Simulation summary

| Formula | Space group | Functional | Remark | Elastic Debye temperature [K] | expt. |
|---|---|---|---|---|---|
| SrPd2As2 | Fmmm | DFT (r2SCAN) | - | 274.3 | SrPd2As2 (ThCr2Si2-type, collapsed tetragonal, I4/mmm): Debye temperature = 298 K (single crystal, calorimetric, low-temperature heat capacity) |
| RbGaO2 | I-42d, no. 122 | DFT-PBEsol | - | 322.6 | - |
| BaCu2SiSe2Te2 | C2, no. 5 | DFT-PBEsol | - | 188.6 | - |
| ordered Ga0.75Al0.25As0.5Sb0.5 | Pmm2, no. 25 | DFT-PBEsol | - | 287.6 | - |
| HfZr3Zn4 | Im-3m | hybrid DFT (HSE06) | - | 331.6 | - |
| ordered Ba2NCl0.5I0.5 | R-3m, no. 166 | DFT-PBEsol | - | 205.2 | - |
| ZnAlPTe | R3m, no. 160 | DFT-PBEsol | - | 319.6 | - |
| PbSi3 | Fmm2, no. 42 | DFT (r2SCAN) | - | 304.6 | - |
| SrAg2Al | R3m, no. 160 | DFT-PBEsol | - | 184.9 | - |
| Al3BN2P2 | P-4m2, no. 115 | HISS | - | 862.5 | - |
| Lu2GaAl2N5 | I-4m2, no. 119 | DFT-PBEsol | - | 387.1 | - |
| thallium tin triiodide | R-3, no. 148 | rVV10 | - | 51.59 | - |
| W2V2CN3 | Cmmm | DFT-PBEsol | - | 514.1 | - |
| LiCaN | P4_2/mmc, no. 131 | DFT-PBEsol | - | 566.3 | - |
| CaMoO4 | Cmcm | DFT-PBEsol | - | 317.6 | CaMoO4 (I41/a): Debye temperature = 432.8 K (298 K, from elastic constants, Hill average from single-crystal elastic constants, ultrasonic pulse) |
| RbAuClF2 | C2/m | PET-MAD-S 1.6 (machine-learned potential) | doubtful: it relaxed to a cell whose proportions differ from the given one's by over 8% | 124.4 | - |
| CsMg4P3 | P4/mmm, no. 123 | DFT-PBEsol | - | 319.1 | - |
| ScNiCoIn | F-43m, no. 216 | GAM | - | 414.9 | - |
| IrPtAl2 | P4/mmm, no. 123 | optB88-vdW | - | 359.8 | - |
| InAl2BAs4 | Amm2, no. 38 | DFT-PBEsol | - | 349.9 | - |
| CsZn4P2As | P4/mmm | hybrid DFT (HSE06) | - | 259.4 | - |
| Al3NbO7 | Cmcm, no. 63 | hybrid DFT (HSE06) | - | 588.2 | - |
| CdAlBiTe | R3m, no. 160 | DFT (r2SCAN) | - | 189.4 | - |
| TiAlC2 | P4/mmm, no. 123 | DFT-PBEsol | - | 797.3 | - |